[DFT-LDA] Cd4S2SeTe (I-4): calculated lowest direct band-gap energy E_dir = 0.570 eV
[LDA (VWN)] MgAl2SnO6 (R3), (0001) in-plane biaxial strain of +1.5%: calculated lowest direct band-gap energy E_dir = 3.227 eV
[r2SCAN meta-GGA] LaLuY2O6 (Pm), uniaxial ε_[100] = +1%, ε⊥ = 0: calculated lowest direct band-gap energy E_dir = 4.502 eV
[HSE06 hybrid DFT] SnGeSi6 (Pm), +1.5% shear deformation between [100] and [001]: calculated lowest direct band-gap energy E_dir = 0.660 eV
[mTASK] cotunnite (PbCl2) (Pnma), at 8 GPa: calculated lowest direct band-gap energy E_dir = 5.471 eV; vs experimental value: PbCl2 (Pnma): band gap 4.86 eV (probably a direct gap, at an unstated temperature, from optical spectra, on microcrystals embedded in NaCl)
[GW (G0W0 from r2SCAN)] Cd6S3SeTe2 (P3m1): calculated lowest direct band-gap energy E_dir = 0.772 eV
[GW (G0W0 from PBE)] zincblende BeS (F-43m): calculated lowest direct band-gap energy E_dir = 7.252 eV
[r2SCAN meta-GGA] ScGaAl2N4 (Cmmm), ε_[100] = -1.5%, uniaxial: calculated lowest direct band-gap energy E_dir = 2.770 eV
[HSE06 hybrid DFT] Ag2PbS3 (Cmc21) (remark: doubtful: the gap is so narrow that the bands may be crossed or inverted): calculated lowest direct band-gap energy E_dir = 0.110 eV
[HSE06 hybrid DFT] Ga3AlPAs3 (Pmm2), ε_[010] = -0.75%, uniaxial: calculated lowest direct band-gap energy E_dir = 1.909 eV
[LMBJ] Rb2CaThS4 (P2/m): calculated lowest direct band-gap energy E_dir = 3.499 eV
[MGGAC] BaCu2O2 (I41/amd), +6.75% shear deformation between [001] and [100]: calculated lowest direct band-gap energy E_dir = 1.485 eV
[DFT-LDA] Sc3InN4 (I4/mmm), ε_[001] = -1%, uniaxial: calculated lowest direct band-gap energy E_dir = 0.603 eV
[r2SCAN meta-GGA] BeOsSn (I4mm) (remark: doubtful: the gap is so narrow that the bands may be crossed or inverted): calculated lowest direct band-gap energy E_dir = 1.267 eV
[DFT-LDA] NaLuO2 (I41/amd), on the lattice of NaYO2: calculated lowest direct band-gap energy E_dir = 3.486 eV
[rev-vdW-DF2] MgZn5CdSe7 (Cm): calculated lowest direct band-gap energy E_dir = 1.096 eV
[evGW0@PBEsol] Ge3Se4O2 (P1), (010) in-plane biaxial strain of -1.2%: calculated lowest direct band-gap energy E_dir = 2.738 eV
[r2SCAN meta-GGA] Ba2SeH2 (I4/mmm), (100) in-plane biaxial strain of -1%: calculated lowest direct band-gap energy E_dir = 2.476 eV
[DD-r2SCANH] alpha-HgS, (0001) in-plane biaxial strain of +3%: calculated lowest direct band-gap energy E_dir = 2.656 eV; vs experimental value: unstrained HgS (P3121): band gap 2.0 eV (red form)
[optB86b-vdW] KGeO6I (P312), uniaxial ε_[1-100] = +2.4%, ε⊥ = 0: calculated lowest direct band-gap energy E_dir = 2.362 eV
[r2SCAN0] ZrSiO4 (F-43m), on the lattice of TiSiO4: calculated lowest direct band-gap energy E_dir = 7.540 eV
[DD-r2SCANH] SrHfO3 (Cmcm), cell parameters taken from SrPtO3: calculated lowest direct band-gap energy E_dir = 5.857 eV; vs experimental value: SrHfO3 (Pnma): band gap 6.1 eV (film, spectroscopic ellipsometry)
[DFT (PBEsol)] Na2ZnSiS2Se2 (Fmm2): calculated lowest direct band-gap energy E_dir = 1.461 eV
[M06-SX] B2PSb (R3m), +1% uniaxial strain along [11-20]: calculated lowest direct band-gap energy E_dir = 1.659 eV
[HSE06 hybrid DFT] orthorhombic BaSi2, ε_[010] = -1%, uniaxial: calculated lowest direct band-gap energy E_dir = 1.510 eV; vs experimental value: BaSi2 (Pnma): smallest direct gap 1.39 eV (film, 500 nm, 295 K, direct absorption edge from photocurrent spectrum)
[HLE17] BNbO4 (I41/amd): calculated lowest direct band-gap energy E_dir = 2.720 eV
[HSEsol] MgZn2Ge3As6 (C2) (remark: doubtful): calculated lowest direct band-gap energy E_dir = 0.218 eV
[HSE06 hybrid DFT] Na2CdThTe4 (P2/m): calculated lowest direct band-gap energy E_dir = 1.640 eV
[DSH] SnSiO4 (I-4): calculated lowest direct band-gap energy E_dir = 8.043 eV
[r2SCAN meta-GGA] Cd2PbSTe2 (P3m1): calculated lowest direct band-gap energy E_dir = 0.682 eV
[DFT-LDA] Bi2OS2 (P4/nmm), +4.5% shear deformation between [001] and [100]: calculated lowest direct band-gap energy E_dir = 0.698 eV; vs experimental value: unstrained Bi2OS2 (tetragonal layered, CeOBiS2 type, P4/nmm): band gap 0.99 eV (powder, diffuse reflectance)
[r2SCAN meta-GGA] AgCu2PS4 (Pmn21), +0.8% biaxial strain in the (001) plane: calculated lowest direct band-gap energy E_dir = 1.626 eV